DFT results

We ran TASK on orthorhombic ordered SnS$_{0.5}$Se$_{0.5}$ [Amm2] (remark: doubtful) and found that its calculated electronic band gap is 0.9 eV.

We ran HSE06 on tetragonal ordered PbZr$_{0.5}$Ti$_{0.5}$O$_3$ [P4mm] and found that its calculated electronic band gap is 3.0 eV.

We ran HSE06@PBE on trigonal ordered Cd$_{0.75}$Mg$_{0.25}$Se$_{0.75}$Te$_{0.25}$ [P3m1] (+1% strain applied along the [11$\bar{2}$0] axis) and found that its calculated electronic band gap is 1.4 eV.

When orthorhombic SnCSi$_2$O$_8$ [Pmmm] is calculated with HSE06@PBE, the calculated electronic band gap is 2.2 eV.

When orthorhombic ordered In$_{0.75}$Ga$_{0.25}$P$_{0.25}$As$_{0.75}$ [Pmm2] is calculated with PBE+D3(BJ), the calculated electronic band gap is 0.0 eV.

We ran vdW-DF-C09 on 2H-WSSe [P6$_3$mc] (at 1 GPa) and found that its calculated electronic band gap is 0.7 eV. Experiment gives WSSe (P3m1) an optical gap of 1.84 eV (film, 1 layer, photoluminescence band centre).

We ran HSE06 on orthorhombic YSc$_2$In$_2$N$_5$ [Imm2] and found that its calculated electronic band gap is 2.0 eV.

When monoclinic ordered In$_{0.6}$Ga$_{0.2}$Al$_{0.2}$N [Cm] is calculated with r2SCAN, the calculated electronic band gap is 0.8 eV.

We ran r2SCAN on InGa3N3Sb [Pmm2] (-0.8% uniaxial strain along [100]) and found that its calculated electronic band gap is 0.0 eV.

We ran PBEsol on tetragonal TlGaBi$_2$ [P4/mmm] (biaxially strained by +1% in the (001) plane) and found that its calculated electronic band gap is 0.0 eV.

When Ca2Cd2SbAsI2 [Fmm2] (+1.2% shear strain between [001] and [100]) is calculated with PBE0@PBE, the calculated electronic band gap is 2.4 eV.

We ran rSCAN on tetragonal Sr$_2$PbTiO$_6$ [I4/m] and found that its calculated electronic band gap is 2.1 eV.

When iridarsenite (iridium diarsenide) is calculated with HSE06, the calculated electronic band gap is 1.4 eV. Experiment gives IrAs2 (P21/c) an optical gap of 1.0 eV (298 K, approximate).

We ran MS2 on a two-dimensional structure of RuOCl$_2$ (+2% in-plane biaxial strain) and found that its calculated electronic band gap is 0.0 eV.

When hexagonal germanium carbide [P6$_3$/mmc] (NiAs-type before relaxation) is calculated with LDA, the calculated electronic band gap is 0.0 eV.

We ran PBEsol on rhombohedral Y$_2$TeO$_6$ [R$\bar{3}$] and found that its calculated electronic band gap is 3.0 eV.

When rhombohedral AgCu$_2$Sn [R$\bar{3}$m] (at 4.5 GPa) is calculated with PBEsol+D3(BJ), the calculated electronic band gap is 0.0 eV.

We ran LDA on rhombohedral cesium oxide [R$\bar{3}$m] (biaxially strained by -2% in the (0001) plane) and found that its calculated electronic band gap is 1.4 eV. In the lab, unstrained Cs2O (R-3m) shows a band gap of 2.0 eV (approximate).

We ran PBE on IrPdGe [P-62m] and found that its calculated electronic band gap is 0.0 eV.

When tetragonal yttrium oxyselenide [I4/mmm] (lattice parameters set to Sc$_2$O$_2$Se values) is calculated with WC, the calculated electronic band gap is 2.5 eV.

We ran r2SCAN on trigonal La$_2$NAs [P3m1] and found that its calculated electronic band gap is 1.1 eV.

We ran revPBE on YScFe4 [F-43m] and found that its calculated electronic band gap is 0.0 eV.

We ran PBE0 on H4AsF [P63mc] and found that its calculated electronic band gap is 6.7 eV.

When ilmenite-type manganese metastannate [R$\bar{3}$] is calculated with HSE06 (remark: doubtful: the step to a band edge, which was taken from another method's bands, may not hold here), the calculated electronic band gap is 2.2 eV.

We ran revTPSS on Sr2BiNbO6 [I4/m] and found that its calculated electronic band gap is 2.0 eV.

We ran revPBE on La2ScAlO6 [I4/m] (+0.8% biaxial strain in the (001) plane) and found that its calculated electronic band gap is 3.7 eV.

We ran HSEsol on orthorhombic HfWTi$_2$O$_8$ [Cmmm] and found that its calculated electronic band gap is 0.0 eV.

We ran HSE06+D3(BJ) on monoclinic ordered In$_{0.5}$Al$_{0.5}$N [Cm] (+3% strain applied along the [100] axis) and found that its calculated electronic band gap is 2.5 eV. When In0.5Al0.5N (alloy, wurtzite, P63mc) is measured, the optical gap is 2.56 eV (film, sputtered on sapphire, degenerate n-type 10^20-10^21 cm-3, Burstein-Moss shifted).

We ran HSE06 on rhombohedral antimony telluride [R$\bar{3}$m] (-1.5% equibiaxial strain in (0001), other strain components zero) and found that its calculated electronic band gap is 0.0 eV. In experiments on unstrained Sb2Te3 (rhombohedral, R-3m), the band gap is 0.3 eV.

We ran PW91 on rhombohedral sodium bismuth sulfide [R$\bar{3}$m] (at 4.5 GPa) and found that its calculated electronic band gap is 1.5 eV. Experimentally, NaBiS2 (alloy, Fm-3m) has a band gap of 1.4 eV (nanostructure, optical absorption).

When tetragonal ordered PbHf$_{0.5}$Zr$_{0.5}$O$_3$ [I4mm] (biaxially strained by +2% in the (110) plane) is calculated with PW91, the calculated electronic band gap is 2.2 eV.

We ran PBE on orthorhombic rubidium tetrafluoroborate [Cmcm] and found that its calculated electronic band gap is 7.6 eV.